NaPF6 (Fm-3m): calculated and measured properties

### Lattice constant a
| source | value | notes |
|---|---|---|
| PBEsol | 7.819 Å | calculated |
| expt. | 7.614 Å | single crystal, single-crystal X-ray diffraction |
| expt. | 7.61 Å | cubic |

### Density
| source | value | notes |
|---|---|---|
| r2SCAN0 | 2.43 g/cm³ | calculated |
| PBE | 2.23 g/cm³ | calculated |
| PBEsol | 2.313 g/cm³ | calculated |
| r2SCAN+rVV10 | 2.44 g/cm³ | calculated |
| r2SCAN | 2.39 g/cm³ | calculated |
| PBE0 | 2.31 g/cm³ | calculated |
| expt. | 2.505 g/cm³ | cubic |

### Volume
| source | value | notes |
|---|---|---|
| PBE0 | 15.07 Å³/atom | calculated |
| CHGNet 0.3.0 (machine-learned potential) | 15.33 Å³/atom | calculated |
| AFQMC on the volume (with the RPA's size correction) | 14.76 Å³/atom | calculated |
| MACE-MPA-0 (machine-learned potential) | 15.45 Å³/atom | calculated |
| LDA | 13.88 Å³/atom | calculated |
| PBEsol | 15.07 Å³/atom | calculated |
| rev-vdW-DF2 | 15.11 Å³/atom | calculated |
| r2SCAN+rVV10 | 14.27 Å³/atom | calculated |
| PET-MAD-S 1.6 (machine-learned potential) | 14.5 Å³/atom | calculated |
| PBE | 15.66 Å³/atom | calculated |
| AM05 | 15.13 Å³/atom | calculated |
| r2SCAN | 14.6 Å³/atom | calculated |
| r2SCAN0 | 14.37 Å³/atom | calculated |
| vdW-DF-C09 | 14.29 Å³/atom | calculated |
| expt. | 13.79 Å³/atom | diffraction |